Simulation summary

In2GaSb3 [Imm2] by MACE-MPA-0 (machine-learned potential) => formation energy -0.13 eV/atom
WMoO4 [P-421m] by PBEsol (remark: doubtful: it includes the strain energy of another functional's geometry) => formation energy -2.01 eV/atom
InBNAs [P3m1] by PET-OMat-S (machine-learned potential) => formation energy -0.07 eV/atom
Sn3N4 [P31c] by PET-OMAD-S (machine-learned potential) => formation energy 0.20 eV/atom
Zr2S3Se, sheet by r2SCAN => formation energy -1.73 eV/atom
MgCdS2 [P4/mmm] by PBE (remark: doubtful: it includes the strain energy of another functional's geometry) => formation energy -0.95 eV/atom
IrCo2NiGe2 [P-4m2] by SevenNet-l3i5 (machine-learned potential) => formation energy -0.12 eV/atom
willemite-II Si3N4 [I-43d] by LDA (remark: doubtful: it includes the strain energy of another functional's geometry) => formation energy -1.42 eV/atom [observed: Si3N4 (P63): formation enthalpy = -828 kJ/mol (powder, 298.15 K, fluorine combustion calorimetry)]
BaCaPb2O6 [P4/mmm] by MACE-MPA-0 (machine-learned potential) => formation energy -1.72 eV/atom
GaVSe4 [Cmmm] by PBEsol => formation energy -0.35 eV/atom
K3BiCl6 [Fm-3m] by MACE-MPA-0 (machine-learned potential) => formation energy -1.66 eV/atom
TaMoAs2Cl2 [Cm] by LDA (remark: doubtful: it includes the strain energy of another functional's geometry) => formation energy -0.66 eV/atom
InGa5Se6 [Cm] by PBE+D3(BJ) => formation energy -0.54 eV/atom
Hg2CdSeTe2 [Imm2] by PBE => formation energy -0.28 eV/atom
V2Pd2Ag [Cmcm] by PBE => formation energy 0.04 eV/atom
Ba2ZnB6O12 [R-3] by vdW-DF2 (remark: doubtful: it includes the strain energy of another functional's geometry) => formation energy -2.89 eV/atom